PdPt₅Ge₃ [Amm2, No. 38] was studied in DFT-PBE, where its volume per atom equals 16 Å3/atom.

WNbSe₂Te₂ [P6̄m2, No. 187] was studied in r²SCAN+D3(BJ), where its volume per atom equals 24 Å3/atom.

ZrMoSiGe [Pmmm, No. 47] (at a pressure of 12 GPa) was studied in DFT-PBEsol, where its volume per atom equals 15 Å3/atom.

Sc₂InN₃ [I4/mmm, No. 139] was studied in WC, where its volume per atom equals 12 Å3/atom.

Within DFT-PBEsol, TiHf₃C₃N [R3m, No. 160] ((0001) in-plane biaxial strain of -0.5%) is found to have a volume per atom of 11 Å3/atom.

Cu4NH [P-43m] (-2.4% biaxial strain in the (001) plane) was studied in DFT-PBEsol, where its volume per atom equals 11 Å3/atom.

YScFe₄ [F4̄3m, No. 216] was studied in DFT-PBEsol, where its volume per atom equals 14 Å3/atom.

CuGeAlAs₂ [Pmmm, No. 47] was studied in DFT (LDA), where its volume per atom equals 19 Å3/atom.

Within DFT-PBE, ordered PbTe₀.₅S₀.₅ [P4/mmm, No. 123] is found to have a volume per atom of 32 Å3/atom.

Within PET-MAD-S 1.6 (machine-learned potential), PbNbCSn [P3m1, No. 156] (at a pressure of 1 GPa) is found to have a volume per atom of 21 Å3/atom.

Within MACE-MPA-0 (machine-learned potential), Co₃Cu₃Al₂ [Fmmm, No. 69] is found to have a volume per atom of 12 Å3/atom.

Within DFT-PBEsol, Ru2CoNi [P3m1] is found to have a volume per atom of 12 Å3/atom.

Within PBE+U, Rb₂Na₃VO₄ [Ibam, No. 72] is found to have a volume per atom of 19 Å3/atom.

Within PET-OMat-S (machine-learned potential), TaHf₂C₃ [Immm, No. 71] is found to have a volume per atom of 12 Å3/atom.

Within SevenNet-l3i5 (machine-learned potential), pyrite-type PtSb2 [Pa-3] is found to have a volume per atom of 23 Å3/atom. In the lab, it shows a volume of 22.28 Å³/atom (diffraction).

Ag₃Cu₃Sn₂ [Pm, No. 6] ((001) in-plane biaxial strain of +2.4%) was studied in DFT-r2SCAN, where its volume per atom equals 17 Å3/atom.